{"compound": "Ga6PAs2Sb3", "space_group": "Cm", "system": "neutral Sb interstitial, 36-atom cell", "method": "GAM", "calculated largest spacing between adjacent energy levels near the Fermi level [eV]": 0.205, "calculated E_LUMO − E_HOMO [eV]": 0.000}
{"compound": "trigonal Ba3Mg2Cu2Sb4", "space_group": "P-3m1", "system": "La(Ba) (12-fold site), 1 in 12", "method": "hybrid DFT (HSE06)", "calculated largest spacing between adjacent energy levels near the Fermi level [eV]": 0.422, "calculated E_LUMO − E_HOMO [eV]": 0.000}
{"compound": "2H-SiC", "space_group": "P63mc", "system": "Pb substituting for Si, 2.78% Pb", "method": "DSH", "calculated largest spacing between adjacent energy levels near the Fermi level [eV]": 3.441, "calculated E_LUMO − E_HOMO [eV]": 3.441, "expt.": "undoped SiC (2H, P63mc): band gap 3.2 eV"}
{"compound": "tetragonal Rb2CrH5", "space_group": "P4/mmm", "method": "r2SCAN+rVV10", "remark": "not the ground state", "calculated largest spacing between adjacent energy levels near the Fermi level [eV]": 1.914, "calculated E_LUMO − E_HOMO [eV]": 1.914}
{"compound": "rhombohedral YBiO3", "space_group": "R3c", "method": "PBE0", "calculated largest spacing between adjacent energy levels near the Fermi level [eV]": 5.161, "calculated E_LUMO − E_HOMO [eV]": 5.161, "expt.": "YBiO3 (defective fluorite-type cubic, Fm-3m): smallest direct gap 3.6 eV (film, spectroscopic ellipsometry and optical transmission)"}
{"compound": "monoclinic AlBrI2", "space_group": "Cm", "method": "DD-PBE0", "calculated largest spacing between adjacent energy levels near the Fermi level [eV]": 4.455, "calculated E_LUMO − E_HOMO [eV]": 4.455}
{"compound": "SiAsS", "system": "As(S)^{0} in a sheet, 36-atom cell", "method": "HSE12s", "calculated largest spacing between adjacent energy levels near the Fermi level [eV]": 1.383, "calculated E_LUMO − E_HOMO [eV]": 1.383, "net spin magnetic moment per cell [μ_B]": 1, "largest local spin magnetic moment μ_spin [μ_B]": 0.381}
{"compound": "rhombohedral Ba2BiSbO6", "system": "Zn(Bi), 1 in 4", "method": "HSEsol", "calculated largest spacing between adjacent energy levels near the Fermi level [eV]": 2.425, "calculated E_LUMO − E_HOMO [eV]": 0.000}
{"compound": "monoclinic CaSnO3 (calcium stannate)", "space_group": "P2_1/c", "system": "v(O)^{0} (next to 2 Ca and 2 Sn), 40-atom cell", "method": "DFT-PBEsol", "calculated largest spacing between adjacent energy levels near the Fermi level [eV]": 1.601, "calculated E_LUMO − E_HOMO [eV]": 1.601, "expt.": "undoped CaSnO3 (orthorhombic perovskite, Pnma): band gap 4.4 eV"}
{"compound": "triclinic Be2H3BO5", "space_group": "P1", "system": "v(H)^{0} (site 1 of 3), 33-atom cell", "method": "PBE0-1/3", "calculated largest spacing between adjacent energy levels near the Fermi level [eV]": 4.532, "calculated E_LUMO − E_HOMO [eV]": 4.080, "net spin magnetic moment per cell [μ_B]": 1}
{"compound": "VP2O7", "space_group": "P1", "system": "neutral O vacancy (site 1 of 4), 40-atom cell", "method": "hybrid DFT (HSE06)", "calculated largest spacing between adjacent energy levels near the Fermi level [eV]": 3.306, "calculated E_LUMO − E_HOMO [eV]": 3.306, "net spin magnetic moment per cell [μ_B]": 6, "largest local spin magnetic moment μ_spin [μ_B]": 1.550}
{"compound": "hexagonal YGaO3", "space_group": "P6_3cm", "system": "Zn(Ga), 1 in 6", "method": "DD-RSH-CAM", "calculated largest spacing between adjacent energy levels near the Fermi level [eV]": 3.875, "calculated E_LUMO − E_HOMO [eV]": 2.131, "net spin magnetic moment per cell [μ_B]": 1, "largest local spin magnetic moment μ_spin [μ_B]": 0.255}
{"compound": "tetragonal In4N2PAs", "space_group": "P-42m", "system": "v(P)^{0}, 32-atom cell", "method": "DFT (r2SCAN)", "calculated largest spacing between adjacent energy levels near the Fermi level [eV]": 0.346, "calculated E_LUMO − E_HOMO [eV]": 0.000}
{"compound": "Cd3ZnS3Se", "space_group": "Amm2", "system": "Mn substituting for Zn, 1 in 4", "method": "PBE0", "calculated largest spacing between adjacent energy levels near the Fermi level [eV]": 2.495, "calculated E_LUMO − E_HOMO [eV]": 2.495, "net spin magnetic moment per cell [μ_B]": 5, "largest local spin magnetic moment μ_spin [μ_B]": 4.509}
{"compound": "rhombohedral KAcSeTe", "space_group": "R3m", "system": "Ac(K)^{0}, 28-atom cell", "method": "SCAN+rVV10", "calculated largest spacing between adjacent energy levels near the Fermi level [eV]": 2.056, "calculated E_LUMO − E_HOMO [eV]": 0.000}
{"compound": "monoclinic PtPdS4", "space_group": "P2_1/c", "system": "Pt(Pd)^{0}, 24-atom cell", "method": "revPBE0", "calculated largest spacing between adjacent energy levels near the Fermi level [eV]": 2.002, "calculated E_LUMO − E_HOMO [eV]": 2.002}
{"compound": "rhombohedral BiAlF6", "space_group": "R-3", "method": "DFT-PBEsol", "calculated largest spacing between adjacent energy levels near the Fermi level [eV]": 5.486, "calculated E_LUMO − E_HOMO [eV]": 5.486}
{"compound": "orthorhombic Ba2SiSe4", "space_group": "Ama2", "method": "PBEsol+D3(BJ)", "calculated largest spacing between adjacent energy levels near the Fermi level [eV]": 2.514, "calculated E_LUMO − E_HOMO [eV]": 2.514}
{"compound": "InGa3Al4As8", "space_group": "C2", "system": "neutral Al-on-Ga antisite (site 1 of 2), 32-atom cell", "method": "GW (G0W0@r2SCAN)", "calculated largest spacing between adjacent energy levels near the Fermi level [eV]": 1.808, "calculated E_LUMO − E_HOMO [eV]": 1.808}
{"compound": "double perovskite Sr2AlTaO6", "space_group": "Fm-3m", "system": "Hg substituting for Al, 1 in 4", "method": "hybrid DFT (HSE06)", "remark": "doubtful", "calculated largest spacing between adjacent energy levels near the Fermi level [eV]": 3.684, "net spin magnetic moment per cell [μ_B]": 0.250, "largest local spin magnetic moment μ_spin [μ_B]": 0.057}
{"compound": "monoclinic Gd2GeO5", "space_group": "P2_1/c", "system": "Rh(Ge), 1 in 4", "method": "DFT-PBEsol", "calculated largest spacing between adjacent energy levels near the Fermi level [eV]": 0.573, "calculated E_LUMO − E_HOMO [eV]": 0.473}
{"compound": "chalcopyrite cadmium germanium phosphide", "system": "As(Ge), 1 in 8", "method": "DFT (LDA)", "calculated largest spacing between adjacent energy levels near the Fermi level [eV]": 0.361, "calculated E_LUMO − E_HOMO [eV]": 0.000, "expt.": "undoped CdGeP2 (I-42d): band gap 1.8 eV"}
{"compound": "monoclinic ordered ZnSnP0.5As1.5", "space_group": "C2", "method": "SCAN+rVV10", "calculated largest spacing between adjacent energy levels near the Fermi level [eV]": 0.316, "calculated E_LUMO − E_HOMO [eV]": 0.316}
{"compound": "monoclinic hafnium oxide", "system": "Cd(Hf), 25% Cd", "method": "hybrid DFT (HSE06)", "calculated largest spacing between adjacent energy levels near the Fermi level [eV]": 3.550, "calculated E_LUMO − E_HOMO [eV]": 0.000, "net spin magnetic moment per cell [μ_B]": 2, "largest local spin magnetic moment μ_spin [μ_B]": 0.572, "expt.": "undoped HfO2 (monoclinic, P21/c): band gap 5.7 eV"}